{"formula": "Cd3Sn2ZnO6", "sg": "C2, No. 5", "xc": "MACE-MPA-0 (machine-learned potential)", "min. optical phonon freq. at Γ (imag. as negative) [cm-1]": -74.39}
{"formula": "Cd4SeTe3", "sg": "I-42m", "xc": "PET-OMAD-S (machine-learned potential)", "min. optical phonon freq. at Γ (imag. as negative) [cm-1]": 33.88}
{"formula": "Co4CdInGe4", "sg": "C2/m", "xc": "PET-OMat-S (machine-learned potential)", "remark": "doubtful: the cell and its end members may not have kept one structure", "ΔH_mix relative to Co2CdGe2 (P-3m1) and Co2InGe2 (P-3m1) [meV/atom]": -2.269}
{"formula": "AlB2-type tungsten diboride", "xc": "DFT-LDA", "mean density of states in a window of roughly ±0.4 eV centred on E_F [states/eV per atom]": 0.437}
{"formula": "SrCa3O4", "sg": "Pm-3m, No. 221", "xc": "RPA@r2SCAN", "formation energy from the elements [eV/atom]": -3.15}
{"formula": "BaWO4", "sg": "P21/m", "xc": "HSE", "theoretical band-gap energy [eV]": 3.86}
{"formula": "CsCl-type MnPd", "case": "+2% (110) biaxial strain, out-of-plane dimension fixed", "xc": "r2SCAN+rVV10", "remark": "not the ground state", "net magnetization [Bohr magnetons per atom]": 2.31}
{"formula": "ScV2N", "sg": "Cmmm", "xc": "PBEsol+DMFT", "max. long-lived d moment (PM state) [μB]": 0.295, "largest instantaneous d-shell magnetic moment [μB]": 1.862, "m*/m_band": 1.300}
{"formula": "CaMg2NP", "sg": "P4/mmm", "xc": "GGA-PBEsol", "formation energy from the elements [eV/atom]": -0.89}
{"formula": "Sr2PbSnO6", "sg": "P21/c", "case": "at 4 GPa", "xc": "MACE-MPA-0 (machine-learned potential)", "remark": "without LO-TO splitting", "highest-frequency Γ mode without LO–TO splitting [cm-1]": 666}
{"formula": "SrMoF6", "sg": "P312", "xc": "AM05", "bulk modulus B [GPa]": 30}
{"formula": "2H-WSe2", "sg": "P63/mmc", "case": "+1% uniaxial strain along [11-20]", "xc": "HSEsol", "theoretical direct gap E_g,dir [eV]": 1.867, "measured": "WSe2 (P63/mmc): smallest direct gap 1.69 eV (as the energy of the A exciton, extrapolated to 0 K, by reflectance contrast spectroscopy, on a flake 20 nm thick)"}